Q: What does BLYP give for Sr2Ni4Mg5Zn (Cmmm, orthorhombic)?
A: The enthalpy of formation is -0.23 eV atom⁻¹.

Task: estimate the PBEsol result for a (010)-oriented Zr6N5O surface (C2/m, monoclinic) (4.8 Å thick).
Answer: density of electronic states g(E) within roughly 0.2 eV on either side of the Fermi level 0.699 states/eV per atom

Task: estimate the PBEsol result for MgZrPdZn (F-43m).
Answer: enthalpy of formation -0.49 eV atom⁻¹

Task: estimate the r2SCAN result for a (010)-oriented Sr3Ga4 surface (Immm, orthorhombic) (9.4 Å thick).
Answer: electron work function 2.91 eV

Task: estimate the optB86b-vdW result for Sc8RuCu2 (C2/m).
Answer: density of electronic states g(E) within roughly 0.4 eV on either side of the Fermi level 0.875 states/eV per atom

Q: What does LAK give for Ni6TiSiGe3 (P-6m2, hexagonal)?
A: The density of electronic states g(E) within roughly 0.4 eV on either side of the Fermi level is 0.556 states/eV per atom.

Task: estimate the r2SCAN result for Sn substituting for Bi in a sheet of CuZnBi (1 in 8).
Answer: energy of substitution 0.25 eV

Q: What does r2SCAN give for chlorine on the oxygen site (site 2 of 2) in Y3VO6 (R-3, rhombohedral) (sublattice concentration 1/24)?
A: The cell spin magnetic moment is 9 μB and the maximum spin magnetic moment on a single atom is 2.175 μB.

Q: What does PBEsol give for a neutral tellurium vacancy in SnGe5Se5Te (P3m1, trigonal) (48-site supercell, all Δμ = 0 relative to the elemental phases)?
A: The formation energy is 2.15 eV.

As measured, Ga2S3 (Cc) has a volume of 21.34 Å³/atom (294 K, diffraction).
Q: What does PBEsol give for monoclinic digallium trisulfide?
A: The volume is 21.2 Å³ per atom.

Task: estimate the WC result for a (010)-oriented ScAsTe surface (Pnma, orthorhombic) (5.8 Å thick).
Answer: electron work function 4.57 eV

Q: What does mBEEF give for O substituting for N (site 2 of 2) in Ta2WCN2 (P1) (1 in 12) (remark: doubtful: it includes the strain energy of another functional's geometry)?
A: The energy of substitution is -0.76 eV.

Q: What does r2SCAN give for a neutral In-on-Y antisite in Y3PdIn5 (P31m) (27-atom cell)?
A: The density of electronic states g(E) within roughly 0.4 eV on either side of the Fermi level is 0.344 states/eV per atom.

Task: estimate the r2SCAN result for a neutral boron vacancy in YFeB (P4/nmm, tetragonal) (calculated in a cell of 24 atoms).
Answer: density of electronic states g(E) within roughly 0.4 eV on either side of the Fermi level 0.737 states/eV per atom, degree of spin polarisation around EF -20.98 %, cell spin magnetic moment 9.845 μB and maximum spin magnetic moment on a single atom 1.925 μB

Task: estimate the PBEsol result for HgPbSSe (P2/m, monoclinic).
Answer: mean interatomic distance between mercury and its 6 nearest neighbouring atoms 3.760 Å

Q: What does PBEsol give for the (11-20) surface of YIr2O6 (P-31m) (7.8 Å film) (remark: not the ground state)?
A: The density of electronic states g(E) within roughly 0.2 eV on either side of the Fermi level is 0.508 states/eV per atom and the degree of spin polarisation around EF is 1.26 %.

Task: estimate the DD-RSH-CAM result for a neutral Zn vacancy (site 1 of 4) in Mg3CdZn4O8 (P3m1) (48-atom cell) (remark: doubtful).
Answer: cell spin magnetic moment 2 μB

Task: estimate the PBEsol result for MgAgBi (P4/nmm, tetragonal).
Answer: K0 55 GPa

Q: What does r2SCAN+SOC give for a neutral zirconium vacancy in HfZrTaSi6 (P2, monoclinic) (calculated in a cell of 36 atoms)?
A: The density of electronic states g(E) within roughly 0.4 eV on either side of the Fermi level is 0.314 states/eV per atom.

Experimentally, undoped GeSe2 (P21/c) has a band gap of 2.74 eV (at an unstated temperature).
Q: What does GW (G0W0@r2SCAN) give for phosphorus on the selenium site in germanium(IV) selenide (C2/m, monoclinic) (sublattice concentration 1/24)?
A: The calculated largest eigenvalue gap in the neighborhood of the Fermi level is 1.568 eV and the calculated energy gap between occupied and unoccupied states is 1.568 eV.

Q: What does r2SCAN+rVV10 give for tantalum on the calcium site (8-fold site) in Ca3Ir2Si4 (C2/m, monoclinic) (sublattice concentration 1/9)?
A: The energy of substitution is 2.12 eV.

Q: What does SevenNet-0+D3(BJ) (machine-learned potential) give for MgZnGeO4 (Cm, monoclinic)?
A: The elastic Debye temperature θD is 362.7 K.

Q: What does r2SCAN give for a (10-11)-oriented Mg4Au2In surface (R-3m, rhombohedral) (4.0 Å thick)?
A: The surface energy is 0.89 J m⁻².

Task: estimate the HSE06 result for cadmium on the iridium site in IrAl3 (P63/mmc, hexagonal) (5.56% Cd substitution) (remark: doubtful: the cells may differ in a second way, such as a distortion that only some of them made, so their differences needn't come from the stated change).
Answer: density of electronic states g(E) within roughly 0.4 eV on either side of the Fermi level 0.131 states/eV per atom